Simulation summary

compound	symmetry	system	theory	remark	result	experiment
TlCuSe	P63/mmc	-	PET-MAD-S 1.6 (machine-learned potential)	-	G_Hill 19.05 GPa; Young's modulus (Voigt–Reuss–Hill average) 50.27 GPa; c11 93.10 GPa; c12 51.64 GPa; c13 23.75 GPa; c33 57.76 GPa	-
AgGaS2	R-3m	-	PBEsol	-	mean atomic volume 20.0 Å^3/atom	AgGaS2 (I-42d): volume = 21.30 Å³/atom (diffraction)
LaLuSi2	Amm2	-	PET-OMat-S (machine-learned potential)	-	G_Hill 44.65 GPa; Young's modulus (Voigt–Reuss–Hill average) 112.7 GPa; Poisson's ratio (Hill) 0.262; longitudinal wave velocity of the polycrystalline aggregate 4.567 km s⁻¹; transverse elastic wave velocity in the polycrystal 2.595 km s⁻¹; Debye temperature Θ_D from the average sound velocity 301.3 K	-
Hf3Sc2In3	Immm	-	r2SCAN	-	ΔE_f -0.27 eV/atom	-
BaNiCu2	R3m	-	MACE-MPA-0 (machine-learned potential)	-	lowest ω_opt(Γ) (< 0 if imaginary) 43.44 cm^-1	-
AlS	P-3m1	-	HSE06+D3	-	calculated E_g 2.37 eV	-
Na2AlBSe4	I-4	-	PBE0	-	calculated E_g 4.35 eV	-
CoNiGeSi	Pm	-	r2SCAN	-	density of states within about 0.2 eV of the Fermi energy 0.315 states/eV per atom	-
TaIr3O8	R-3	-	SevenNet-0 (machine-learned potential)	-	lowest ω_opt(Γ) (< 0 if imaginary) 29.88 cm^-1	-
NbV4Ni	F-43m	-	HISS	-	density of states within about 0.2 eV of the Fermi energy 0.942 states/eV per atom	-
SnSi3C2Ge2	Cm	-	WC	doubtful: it includes the strain energy of another functional's geometry	ΔE_f 0.28 eV/atom	-
PuRh2Si2	I4/mmm	+3% biaxial strain in the (100) plane	r2SCAN	not the ground state	density of states within about 0.2 eV of the Fermi energy 0.705 states/eV per atom; spin polarisation in the vicinity of the Fermi level 44.53 %; largest atomic spin magnetic moment 5.154 Bohr magnetons; E(ε) − E(0) 14.52 meV per atom; direction-averaged in-plane stress σ_ip (positive for tension) 5.907 GPa	-
MnPd4CuGa2	P4/mmm	at 1.5 GPa	PBEsol	-	calculated E_g 0.00 eV	-
BeZn2Se2Te	P3m1	+2.25% biaxial strain in the (10-10) plane, other dimensions held	GLLB-SC	-	m_h* (harmonic average over directions) 0.323 m₀	-
Zr2Si3Ge	Amm2	-	PBEsol	-	calculated E_g 0.00 eV	-
V2OH2F2	C2/c	+1.2% shear strain between [010] and [001]	optB88-vdW	doubtful	m_h* (harmonic average over directions) 4.172 m₀	-